Formula & Space group & Case & measured & Theory & Remark & Result \\
\hline
Ge8Si7Sn & Pmm2 & neutral Si-on-Ge antisite defect (site 3 of 6), 32-atom cell, chemical potentials of the pure elements & - & DFT (LDA) & doubtful: it includes the strain energy of another functional's geometry & formation energy 0.0 eV \\
Ge3Sb2SeTe5 & P1 & Al-for-Ge substitution (site 2 of 3), 1/9 substitution & - & BEEF-vdW & - & N(E) within ~0.4 eV of EF 0.288 states/eV per atom \\
Ba2Sr3SnS6 & C2 & - & - & hybrid DFT (HSE06) & - & computed band gap 2.8 eV \\
AgAuCo2Sn4 & P2/m & neutral Ag vacancy defect, 32-atom cell, chemical potentials of the pure elements & - & DFT (r2SCAN) & - & formation energy 0.9 eV \\
BaV3O8 & P21/m & Ru substituting for V (site 2 of 3), 1 in 12 & - & DFT (r2SCAN) & - & average bond length at the dopant site (4 nearest neighbors) 1.900 angstrom; per-atom volume change ΔV/V0 -1.226 % \\
Ca5GeZn4 (110) & P4/mmm & film 5.1 angstroms in thickness & - & HSEsol & - & computed band gap 0.0 eV \\
LiMgWPd9 & I4/mmm & - & - & MACE-MPA-0 (machine-learned potential) & - & cell volume per atom 15 Å³/atom \\
Hg2S7SeZn6 & Pm & long dopant–dopant distance & - & DD-r2SCANH & - & computed maximum bandgap in the neighbourhood of the Fermi energy 2.390 eV; computed energy separation between the highest filled and lowest empty states 2.390 eV \\
TaWCr2 & Fm-3m & neutral Ta vacancy, 32-atom cell & - & DFT (LDA) & - & N(E) within ~0.4 eV of EF 0.847 states/eV per atom \\
N4TiVZr & Cmc21 & - & - & PET-OMat-S (machine-learned potential) & - & ΘD (elastic) 750.5 K \\
LaScO3 & P-6m2 & - & LaScO3 (Pnma): volume = 13.31 Å³/atom (diffraction) & DFT (r2SCAN) & - & cell volume per atom 19 Å³/atom \\
AlHf2N & R-3m & - & - & DFT-PBEsol & - & ΘD (elastic) 393.1 K \\
L21 Pd2SnTm & - & - & - & DFT-PBEsol & - & N(E) within ~0.2 eV of EF 2.602 states/eV per atom; mean carrier speed at the Fermi energy 1.390 10⁵ m/s; spin polarisation near the Fermi level -82.83 %; max. atomic spin moment ms 1.444 μB \\
AsCaMg2Sb (11-20) & P3m1 & film 13.5 angstroms in thickness & - & MS-PBEl & doubtful: it includes the strain energy of another functional's geometry & surface formation energy 0.7 J m-2 \\
Ti2Pt2GaSb & I-42d & (110) surface, 8.6 Å film & - & DFT (r2SCAN) & - & surface formation energy 1.8 J m-2 \\
nickel carbodiimide (NiCN2) & Cmcm & O-for-N substitution, 1/16 substitution & - & DFT-PBEsol & - & cell length a 3.072 angstrom; b lattice parameter 5.285 angstrom; lattice parameter c 9.226 angstrom; mean separation between the doped site and its nearest neighbour (NN) 1.215 angstrom; per-atom volume change ΔV/V0 0.861 % \\